DFT results

Within DFT (PBE), trigonal Hf2TiC3 in P-3m1, #164 is found to have an elastic constant C33 of 461.6 GPa, an elastic constant C44 of 184.3 GPa, a Drude plasma energy ħω_p averaged over directions of 3.555 eV, an in-plane Drude plasma frequency of 3.512 eV, an unscreened plasma frequency along c of 3.640 eV and a bulk resistivity × MFP, directional mean of 25.71 10⁻¹⁶ Ω m².

CdZnSe2 in P3m1 was studied in DFT (PBEsol), where its elastic constant C33 equals 105.8 GPa and its elastic constant C44 equals 16.82 GPa.

Experimentally, unstrained CdS (P63mc) has a Poisson's ratio of 0.364 (isotropic average of measured elastic constants), a longitudinal speed of sound of 4.47 km/s and a transverse speed of sound of 1.8 km/s (300 K). Experimentally, unstrained CdS (greenockite, P63mc) has a C44 of 15 GPa (298 K). Experimentally, unstrained CdS (wurtzite, P63mc) has a C33 of 94.8 GPa and a Debye temperature of 219 K (0 K). Within DFT (r2SCAN), CdS in P63mc (on the lattice of CdSe) is found to have an elastic constant C33 of 64.35 GPa, an elastic constant C44 of 17.11 GPa, a VRH Poisson's ratio of 0.252, an isotropic aggregate VP of 3.732 km s⁻¹, an aggregate shear-wave velocity VS of 2.148 km s⁻¹ and an elastic Debye temperature θD of 231.5 K.

tetragonal Rb2Zr2O5 in P4/mmm, #123 was studied in DFT (PBEsol), where its elastic constant C33 equals 102.8 GPa, its elastic constant C44 equals 35.91 GPa, its VRH Poisson's ratio equals 0.306, its isotropic aggregate VP equals 5.450 km s⁻¹, its aggregate shear-wave velocity VS equals 2.883 km s⁻¹ and its elastic Debye temperature θD equals 377.2 K.

Within DFT (PBEsol), tetragonal Mg2CdZnO4 in P4/mmm, #123 is found to have an elastic constant C33 of 250.7 GPa, an elastic constant C44 of 87.38 GPa, a VRH Poisson's ratio of 0.286, an isotropic aggregate VP of 6.822 km s⁻¹, an aggregate shear-wave velocity VS of 3.737 km s⁻¹ and an elastic Debye temperature θD of 564.5 K.

Within DFT (PBE), rhombohedral InAlO3 in R3m, #160 is found to have an elastic constant C33 of 302.9 GPa, an elastic constant C44 of 101.6 GPa, a VRH Poisson's ratio of 0.296, an isotropic aggregate VP of 7.282 km s⁻¹, an aggregate shear-wave velocity VS of 3.919 km s⁻¹ and an elastic Debye temperature θD of 581.3 K.

In2AlAs3 in P3m1 was studied in DFT (PBEsol), where its elastic constant C33 equals 114.8 GPa, its elastic constant C44 equals 26.30 GPa, its VRH Poisson's ratio equals 0.287, its HV (empirical estimate) equals 4.539 GPa, its isotropic aggregate VP equals 4.462 km s⁻¹ and its aggregate shear-wave velocity VS equals 2.439 km s⁻¹.

Within DFT (PBE), tetragonal Al6Sb5Bi in P-4m2, #115 is found to have an elastic constant C33 of 73.44 GPa, an elastic constant C44 of 35.08 GPa and a hole effective mass mh* harmonically averaged over directions of 0.134 m0.

In experiments on GaAs (F-43m), the Poisson's ratio is 0.25, the Knoop hardness is 7.35 GPa (Knoop microindentation), the longitudinal speed of sound is 5.15 km/s (acoustic velocity for backward Brillouin scattering) and the transverse speed of sound is 3.35 km/s (single crystal, 300 K, piezoelectrically active shear mode). Within DFT (PBE), wurtzite GaAs in P63mc is found to have an elastic constant C33 of 136.6 GPa, an elastic constant C44 of 31.63 GPa, a VRH Poisson's ratio of 0.240, a HV (empirical estimate) of 5.860 GPa, an isotropic aggregate VP of 4.758 km s⁻¹ and an aggregate shear-wave velocity VS of 2.784 km s⁻¹.

Within RPBE, tetragonal GaAlSb2 in P-4m2, #115 is found to have an elastic constant C33 of 71.24 GPa and an elastic constant C44 of 35.40 GPa.

anti-K2NiF4-type Ca4P2O was studied in DFT (r2SCAN), where its elastic constant C33 equals 130.9 GPa, its elastic constant C44 equals 43.54 GPa, its VRH Poisson's ratio equals 0.208, its isotropic aggregate VP equals 7.104 km s⁻¹, its aggregate shear-wave velocity VS equals 4.312 km s⁻¹ and its elastic Debye temperature θD equals 508.2 K.

hexagonal W3AlC2 in P63/mmc, #194 was studied in DFT (PBE), where its elastic constant C33 equals 378.1 GPa, its elastic constant C44 equals 98.13 GPa, its VRH Poisson's ratio equals 0.316, its isotropic aggregate VP equals 5.312 km s⁻¹, its aggregate shear-wave velocity VS equals 2.756 km s⁻¹ and its elastic Debye temperature θD equals 394.7 K.